DFT results

Task: estimate the MACE-MPA-0 (machine-learned potential) result for a (100)-oriented surface of tetragonal PtV7 [I4/mmm, #139] (10.5 Å film).
Answer: surface formation energy 2.4 J/m2

Task: estimate the MACE-MPA-0+D3(BJ) (machine-learned potential) result for rhombohedral Cd2Mg2Se3Te [R3m, #160].
Answer: elastic stiffness coefficient c44 10.53 GPa, Poisson's ratio νH in the Hill approximation 0.368, longitudinal wave speed cL in a polycrystal 3.678 km s⁻¹, speed of sound (shear waves, polycrystal) 1.683 km s⁻¹ and Debye temperature derived from elastic moduli 183.7 K

Task: estimate the r²SCAN result for the (110) surface of SmTl [Pm-3m] (5.5 Å film) (remark: doubtful: the cells may be in different spin or electronic states, so their differences needn't come from the stated change).
Answer: surface formation energy 0.5 J/m2

As measured, NaAsS2 (P21/c) has a band gap of 2.23 eV.
Task: estimate the HSE03 result for NaAsS2 [C2/c].
Answer: theoretical lowest direct band-gap energy E_dir 2.063 eV and harmonic average of the effective mass of holes over crystal directions 0.937 mₑ